Compound  Space group  Method  Remark  Result  expt.
SSe2Zr  No. 11  HSE  -  theoretical energy gap 1.36 eV  -
Lu2NaO6Ta  No. 4  HSE  -  theoretical minimum direct band gap 6.16 eV  -
Cu2Pd3F10  P21/c  r²SCAN  -  atomic volume 12.9 Å³ per atom  -
hexagonal BaF2  -  HSE  -  theoretical minimum direct band gap 8.12 eV  BaF2 (Fm-3m): smallest direct gap 11.0 eV (far-UV reflectance)
Ga6Ir7Y4  No. 229  GGA-PBE  -  net spin moment 0.00 Bohr magnetons per atom  -
Ca2CrOsO6  P21/c  r2SCAN+rVV10  -  formation energy -2.49 eV atom⁻¹  -
Mn3Se4  No. 121  r²SCAN  -  net spin moment 1.86 Bohr magnetons per atom  -
O6SrV2  No. 36  r²SCAN  -  formation energy -2.81 eV atom⁻¹  -
F6KTi2  No. 225  r2SCAN+U  -  net spin moment 0.33 Bohr magnetons per atom  -
As4Cl12O4  No. 2  r2SCAN+D4  -  energy relative to the most stable decomposition products 10 meV per atom  -
I2NiSe6  No. 2  r2SCAN+rVV10  -  formation energy -0.04 eV atom⁻¹  -
F6NaU  No. 225  r²SCAN  the magnetic order is undecided  net spin moment 0.12 Bohr magnetons per atom  -
BaN4SrZr2  No. 166  r²SCAN  -  theoretical density 6.31 g/cm³; energy relative to the most stable decomposition products 98 meV per atom; cohesive energy (E_coh) 5.75 eV atom⁻¹  -
K3S4Ta  No. 217  G0W0 from r2SCAN  -  theoretical difference between the direct and fundamental G0W0 band gaps without excitonic effects 0.00 eV  -
BaCaMn2O6  C2221  r2SCAN+U  -  maximum local magnetic moment 2.55 Bohr magnetons; magnetization 0.00 T; energy of the lowest non-ferromagnetic order relative to the ferromagnetic state -38 meV per magnetic atom  -
Cu2HfTe3  No. 12  r²SCAN  -  formation energy -0.47 eV atom⁻¹  -
CeLiNi  No. 62  r²SCAN  the magnetic order is undecided  net spin moment 0.33 Bohr magnetons per atom  -
In2STe  No. 6  r2SCAN+rVV10  -  atomic volume 31.1 Å³ per atom  -
Fe3O12PdSm4  No. 2  a test of r2SCAN's magnetic order (no splitting calculated)  -  mean altermagnetic spin-splitting energy calculated with the HSE06 hybrid functional 0.000 eV  -
MnNaP  No. 129  r²SCAN  -  maximum local magnetic moment 3.95 Bohr magnetons; magnetization 0.00 T; energy of the lowest non-ferromagnetic order relative to the ferromagnetic state -442 meV per magnetic atom  ordered moment 3.63 μB (for Mn, at 15 K, by neutron diffraction)
EuRh2Sb  No. 63  the free ion's multiplets  -  free-ion μ_eff of the f ion at 300 K 3.1 Bohr magnetons  -
LiAuF4  P4/mcc  r²SCAN  -  high-frequency dielectric constant ε_∞ (r2SCAN) 2.31  -
Eu2Ir3OsSi4  No. 115  GGA-PBE  -  net spin moment 0.00 Bohr magnetons per atom  -
TiNBr  Pmmn  GGA-PBE  -  atomic volume 21.1 Å³ per atom  volume 18.26 Å³/atom (diffraction)